Computed values

| formula | space group | case | functional | ΘD (elastic) [K] | lab value |
|---|---|---|---|---|---|
| InGaAl4N6 | Cm | - | PET-OMAD-S+D3(BJ) (machine-learned potential) | 667.2 | - |
| rhombohedral tin zinc telluride (SnZnTe2) | R-3m | - | RPBE | 189.9 | - |
| orthorhombic AlInAsSb | Pmm2 | - | PET-OMat-S (machine-learned potential) | 251.8 | - |
| Co | Fm-3m | - | DFT-PBE | 510.9 | Debye temperature 410 K (cubic) |
| CsCdCl3 | R3m | on the lattice of CsGeCl3 | DFT (LDA) | 231.0 | - |
| In3Ga2AlP6 | Cm | - | PET-MAD-S 1.6+D3(BJ) (machine-learned potential) | 349.1 | - |
| InAlN2 | P3m1 | - | DFT-PBEsol | 517.4 | - |
| hexagonal niobium carbide (NbC) | P63/mmc | in the NbN lattice | DFT-PBE | 618.5 | unstrained NbC (NaCl type, Fm-3m): Debye temperature 637 K (298 K, diffraction, X-ray Debye-Waller factors) |
| trigonal Al3AsSb2 | P3m1 | - | DFT-PBE | 303.1 | - |
| full-Heusler MnCo2Si | - | in the Co2MnGa lattice | DFT (LDA) | 564.5 | unstrained MnCo2Si (Fm-3m): Debye temperature 520 K (calorimetric, low-temperature specific heat) |
| CuTaO3 | R-3c | - | DFT-PBE | 405.3 | - |
| Li2VNbO6 | R-3 | - | DFT-PBE | 744.8 | - |
| tetragonal Sr-In-Ag compound SrIn2Ag | P4/mmm | - | DFT-PBEsol | 190.6 | - |
| SiGe | I-4m2 | - | DFT (r2SCAN) | 474.9 | - |
| orthorhombic cadmium aluminum oxide (CdAl2O4) | Imma | - | SevenNet-l3i5 (machine-learned potential) | 585.1 | - |
| orthorhombic B3Al3P5As | Pmm2 | - | MACE-MPA-0 (machine-learned potential) | 489.2 | - |
| trigonal Nb-Mo compound NbMo2 | P-3m1 | - | DFT-PBEsol | 426.7 | - |
| monoclinic Ge6SeTe5 | Cm | - | DFT-PBEsol | 255.5 | - |
| tetragonal gallium aluminum arsenide (Ga3AlAs4) | P-4m2 | - | GFN1-xTB (tight binding) | 270.5 | - |
| orthorhombic magnesium cadmium mercury selenide (MgCd2HgSe4) | Pmm2 | - | DFT-PBE | 180.3 | - |
| tetragonal Al2PAs | P-4m2 | - | DFT (LDA) | 458.3 | - |
| bcc Fe | Im-3m | - | DFT-PBEsol | 526.5 | Debye temperature 467 K (α, bulk) |
| OsSe2 | Pnnm | - | DFT-PBEsol | 382.7 | - |
| rhombohedral AlBAs2 | R3m | - | optB88-vdW | 462.9 | - |
| monoclinic Ga8P3As3Sb2 | Pm | - | GFN1-xTB (tight binding) | 285.1 | - |
| In2Al3P5 | R3m | - | PET-OMat-S (machine-learned potential) | 395.7 | - |
| tetragonal indium sodium oxide (InNaO) | P4/mmm | - | MACE-MPA-0 (machine-learned potential) | 352.6 | - |
| tetragonal Cr-In compound Cr2In | I4/mmm | - | DFT-PBEsol | 443.0 | - |
| monoclinic Rb2O6IBr | Cm | - | DFT-PBEsol | 236.6 | - |
| theta-CuGa2 | P4/mmm | - | DFT-PBEsol | 279.6 | - |
| Zr | Fm-3m | - | CHGNet 0.3.0 (machine-learned potential) | 135.5 | Zr (phase not stated): Debye temperature 290 K (5 K, calorimetric) |
| rock-salt SnS | - | - | PET-MAD-S 1.6 (machine-learned potential) | 268.0 | SnS (orthorhombic layer, Pnma): Debye temperature 300 K (calorimetric, three-dimensional Debye fit over narrow temperature range) |